Simulation summary

[HSE06@PBE] wurtzite CdTe (P63mc), (11-20) surface, 4.6 Å film: IP = 6.0 eV [observed: CdTe (F-43m): ionisation energy 5.78 eV]
[HSE06@PBE] Sb2SSeTe (Pm), two-dimensional crystal, 2 layers thick (remark: doubtful): IP = 4.9 eV
[DFT-LDA] Sb2Te3 (R-3m), two-dimensional crystal, 1 monolayer: IP = 5.0 eV
[DFT (PBEsol)] AlBN2, film, in (11-20) orientation,, ~7 Å thick, indexed on the ordered crystal's axes, outermost Al replaced by In: IP = 4.1 eV
[DFT-LDA] zinc-blende InSb (1 1 0), thickness t = 11.4 Å: IP = 4.7 eV [observed: ionisation energy 4.77 eV (single crystal, (110) face, photoelectric threshold)]
[DFT (PBEsol)] B2NP (R3m), (11-20) surface, 5.8 Å film: IP = 5.4 eV
[HSE06@PBE] chalcopyrite CdSnP2 (1 1 0), thickness t = 4.2 Å: IP = 6.0 eV
[r2SCAN meta-GGA] ScGaAl2N4 (1 1 0) (P4mm), thickness t = 4.3 Å: IP = 4.3 eV
[DFT (PBEsol)] RhTaO4 (1 1 0) (I41md), thickness t = 7.1 Å: IP = 6.6 eV
[rev-vdW-DF2] ordered Hg0.5Zn0.5S (11-20) (P3m1), thickness t = 8.0 Å: IP = 6.1 eV
[HSE06@PBE] Mg3SSe2 (1 0 0) (I-4m2), thickness t = 6.2 Å: IP = 6.5 eV
[DFT-LDA] r-BN (R3m), sheet, 3 layers (remark: doubtful): IP = 5.8 eV
[AM05] rock-salt RbF (0 0 1), thickness t = 14.4 Å: IP = 5.3 eV
[HSE06 hybrid DFT] CuAlTe2 (1 1 0) (I-42d), thickness t = 6.4 Å: IP = 5.7 eV
[r2SCAN meta-GGA] Na2PtC2 (11-20) (P-3m1), thickness t = 6.8 Å: IP = 3.6 eV
[DFT (PBE)] ordered Mo0.75W0.25S2, two-dimensional crystal: IP = 5.9 eV
[DFT (PBE)] Pb3Sn2S5 (0 1 0) (C2/m), thickness t = 8.4 Å: IP = 4.5 eV
[DFT (PBEsol)] ordered GeS0.5Se0.5 (Pmc21), two-dimensional crystal, 4 layers thick (remark: doubtful): IP = 4.8 eV [observed: GeS0.5Se0.5 (alloy, Pnma): ionisation energy 5.6 eV (XPS)]
[DFT-LDA] GeSb2Te4 (R3m), two-dimensional crystal, 1 monolayer (remark: doubtful): IP = 4.7 eV
[DFT (PBEsol)] PtGeSe (1 0 0) (Pca21), thickness t = 9.0 Å: IP = 4.8 eV
[PW91] Mo2WSe3Te3, two-dimensional crystal (remark: doubtful): IP = 5.5 eV
[HSE06 hybrid DFT] GeSSe (P3m1), two-dimensional crystal, 2 layers thick (remark: doubtful: the step to a band edge, which was taken from another method's bands, may not hold here): IP = 5.9 eV
[DFT (PBE)] KAlF4 (1 0 0) (I-4m2), thickness t = 7.3 Å: IP = 9.1 eV
[DFT-LDA] Ga3PAs2 (Imm2), (010) surface, 6.0 Å film: IP = 5.4 eV
[r2SCAN+D3(BJ)] Li3As (11-20) (P6/mmm), thickness t = 4.5 Å: IP = 3.5 eV
[PBE+D3(BJ)] orthorhombic Sr2Si (0 1 0) (Pnma), thickness t = 5.2 Å: IP = 0.4 eV
[revPBE] GaSb-I (1 1 0), thickness t = 6.6 Å: IP = 4.5 eV [observed: ionisation energy 4.76 eV (single crystal, (110) face, photoelectric threshold)]
[DFT (PBE)] zinc-blende InP (1 1 0) (F-43m), thickness t = 4.2 Å: IP = 5.3 eV [observed: ionisation energy 5.69 eV ((110) face, photothreshold)]
[DFT-LDA] Bi3Sb3Se4Te5, neutral Se-on-Te antisite (site 5 of 5) in a sheet, 30-atom simulation cell (remark: doubtful): IP = 5.4 eV
[PBE+D3] GaAlNAs (11-20) (R3m), thickness t = 7.1 Å: IP = 5.0 eV
[r2SCAN meta-GGA] Si3N4, film, in (0001) orientation,, thickness of about 7 Å, with substitution of the outermost N by Sb: IP = 5.4 eV
[PBE0] MgGeO3 (0 0 1) (C2/m), thickness t = 22.9 Å: IP = 7.8 eV